Computed values

We ran rev-vdW-DF2 on ZrWO5 [Pm] and found that its hole mass (harmonic mean over directions) is 1.836 m_e. When CdBeSeTe [P3m1] is calculated with HSE06, the calculated band gap is 2.09 eV. We ran LDA on ScLaLuAlO6 [R3] (on the lattice of ScLaBiAlO6) and found that its calculated band gap is 4.38 eV. When HfZrGe2O8 [I-4m2] (on the lattice of HfZrSi2O8) is calculated with RPBE+U, the calculated smallest direct gap is 4.891 eV. We ran r2SCAN+D3(BJ) on AuSbO2 [P4mm] and found that its hole mass (harmonic mean over directions) is 0.567 m_e. We ran PET-OMAD-S (machine-learned potential) on Al3InP4 [P-43m] (-0.5% uniaxial strain along [001]) and found that its energy relative to the unstrained cell is 0.099 meV/atom and its uniaxial stress, positive in tension is -0.311 GPa. When RuTiS4 [Cmmm] (at 7.5 GPa) is calculated with r2SCAN, the density of states within about 0.2 eV of the Fermi level is 0.556 states/eV per atom. We ran PBEsol on sillimanite (Al2SiO5) [Pnma] (-1% uniaxial strain along [001]) and found that its calculated smallest direct gap is 5.192 eV. As measured, unstrained Al2SiO5 (Pnma) has a band gap of 9.1 eV (single crystal, XPS valence edge plus core-level electron energy loss onset). We ran r2SCAN on HfTiCN [P3m1] (remark: doubtful: it includes the strain energy of another functional's geometry) and found that its energy of formation is -1.34 eV/atom. When HfMoZrWO8 [P2] is calculated with HSE06, the net moment is 0.17 μB/atom. We ran LDA on In5GaP6 [P-4m2] and found that its hole mass (harmonic mean over directions) is 0.090 m_e. When HfZrCrN3 [P3m1] is calculated with LDA (remark: doubtful: it includes the strain energy of another functional's geometry), the energy of formation is -1.61 eV/atom. When HfSi3C2Ge2 [P3m1] (at 6 GPa) is calculated with rev-vdW-DF2, the density of states within about 0.2 eV of the Fermi level is 0.405 states/eV per atom. We ran optB88-vdW on YTaSe2Te2 [P-6m2] and found that its density of states within about 0.4 eV of the Fermi level is 0.853 states/eV per atom. When ScNbO4 [P-4m2] (at 5 GPa) is calculated with PBE, the volume is 10.5 Å³/atom. When TaRuN2 [P-6m2] is calculated with PBE, the density of states within about 0.2 eV of the Fermi level is 0.941 states/eV per atom and the mean Fermi velocity is 2.507 10⁵ m/s. When Cr3Ni9Ga4 [Pm-3m] is calculated with PBE, the largest spin moment on one atom is 2.750 μB. When wurtzite SnC [P63mc] (started as wurtzite) is calculated with r2SCAN, the calculated band gap is 1.16 eV. We ran r2SCAN on a two-dimensional structure of TaSnS4 (+2.4% biaxial strain in its plane) and found that its work function is 5.77 eV. We ran LDA on Zn2SeTe [P3m1] and found that its calculated band gap is 0.48 eV. In the lab, ZnSe0.5Te0.5 (alloy, F-43m) shows a band gap of 2.3 eV. We ran revPBE on Ta3Hg [Pm-3m] and found that its density of states within about 0.2 eV of the Fermi level is 1.173 states/eV per atom and its mean Fermi velocity is 3.916 10⁵ m/s. When TaPO5 [C2/c] (-1.2% biaxial strain in the (100) plane) is calculated with r2SCAN, the volume is 12.4 Å³/atom. When unstrained TaPO5 (P21/c) is measured, the volume is 14.08 Å³/atom (diffraction). We ran PBEsol on HfGe2SiO8 [Cmmm] and found that its bulk modulus is 236 GPa. We ran r2SCAN on PtAg3 [Pm-3m] (+2.25% biaxial strain in the (001) plane) and found that its density of states within about 0.2 eV of the Fermi level is 0.278 states/eV per atom, its mean Fermi velocity is 10.04 10⁵ m/s, its energy relative to the unstrained cell is 5.481 meV/atom and its mean in-plane stress, positive in tension is 1.912 GPa.